Calculated properties

Al2PSb (space group P3m1) (-3% uniaxial strain along [11-20]) was studied in CHGNet 0.3.0 (machine-learned potential), where its mean atomic volume equals 24.3 Å³ per atom.
ordered AlP₀.₈₇₅As₀.₁₂₅ (space group Cm, No. 8) ((010) biaxial strain, ε = +2%) was studied in PET-OMAD-S (machine-learned potential), where its mean atomic volume equals 21.9 Å³ per atom.
Within CHGNet 0.3.0+D3(BJ) (machine-learned potential), EuBaHfTiO6 (space group F-43m) (-1% biaxial strain in the (001) plane) is found to have a mean atomic volume of 13.1 Å³ per atom.
C₂GeTi₄Zn (space group P6̄m2, No. 187) ((101̄0) biaxial strain, ε = +1%) was studied in GGA-PBE, where its mean atomic volume equals 13.9 Å³ per atom.
Within SCAN, AsBiGa₂ (space group P4̄m2, No. 115) is found to have a mean atomic volume of 22.6 Å³ per atom.
copper(I) sulfide (space group I4₁/amd, No. 141) ((001) biaxial strain, ε = +1.5%) was studied in GGA-PBEsol, where its mean atomic volume equals 15.0 Å³ per atom. Experimentally, unstrained Cu2S (P43212) has a volume of 15.02 Å³/atom (diffraction).
GeHf3O8 (space group Immm) was studied in WC, where its mean atomic volume equals 11.8 Å³ per atom.
Within DFT-LDA, SnGe (space group C2/m) is found to have a mean atomic volume of 22.6 Å³ per atom.
Pt4SiGe3 (space group Pm) (-1% biaxial strain in the (010) plane) was studied in GGA-PBEsol, where its mean atomic volume equals 15.7 Å³ per atom.
Within r2SCAN meta-GGA, BiGeScTe₄ (space group I4̄m2, No. 119) (uniaxial strain ε = +3% along [001]) is found to have a mean atomic volume of 32.6 Å³ per atom.
B2 ScRu (space group Pm-3m) (at 8 GPa) was studied in TPSS, where its mean atomic volume equals 15.5 Å³ per atom. As measured, ScRu (Pm-3m) at ambient pressure has a volume of 16.43 Å³/atom (diffraction).
ordered Cd₀.₂₅Hg₀.₇₅Se₀.₂₅Te₀.₇₅ (space group Pmm2, No. 25) was studied in MACE-MPA-0 (machine-learned potential), where its mean atomic volume equals 35.3 Å³ per atom.
CdHgZn2S4 (space group Cm) (-2.4% biaxial strain in the (010) plane) was studied in GGA-PBE, where its mean atomic volume equals 22.7 Å³ per atom.
Within PBE+D3(BJ), Bi₃SeTe₂ (space group P3m1, No. 156) is found to have a mean atomic volume of 32.0 Å³ per atom.
anatase-type zirconia (space group I4₁/amd, No. 141) (uniaxial strain ε = -1.5% along [001]) was studied in rigid-ion Morse (force field), where its mean atomic volume equals 14.1 Å³ per atom. In experiments on unstrained ZrO2 (P21/c), the volume is 11.73 Å³/atom (298 K, diffraction).
MoReS3Se (space group P3m1) (-0.5% biaxial strain in the (0001) plane) was studied in PBE+D3(BJ), where its mean atomic volume equals 17.4 Å³ per atom.
As₂Ca₄Se (space group P6̄m2, No. 187) was studied in MACE-MPA-0 (machine-learned potential), where its mean atomic volume equals 36.6 Å³ per atom.
cubic lithium bismuthide (space group Fm3̄m, No. 225) was studied in PBE+D3(BJ), where its mean atomic volume equals 17.7 Å³ per atom.
Within SevenNet-l3i5 (machine-learned potential), C₂NbTi (space group R3̄m, No. 166) is found to have a mean atomic volume of 10.8 Å³ per atom.
2H-Si₀.₅Ge₀.₅ (uniaxial strain ε = -1.5% along [11̄00]) was studied in GGA-PBEsol, where its mean atomic volume equals 21.0 Å³ per atom.
As₂CrFe (space group P3̄m1, No. 164) was studied in GGA-PBE, where its mean atomic volume equals 15.0 Å³ per atom.
Within GGA-PBE, AlBiO₃ (space group R3̄c, No. 167) is found to have a mean atomic volume of 11.1 Å³ per atom.
AuF₂Li (space group P4/mmm, No. 123) was studied in GGA-PBE, where its mean atomic volume equals 17.3 Å³ per atom.
rock-salt KBr (space group Fm-3m) was studied in r2SCAN meta-GGA, where its mean atomic volume equals 36.1 Å³ per atom. When it is measured, the volume is 35.69 Å³/atom (diffraction).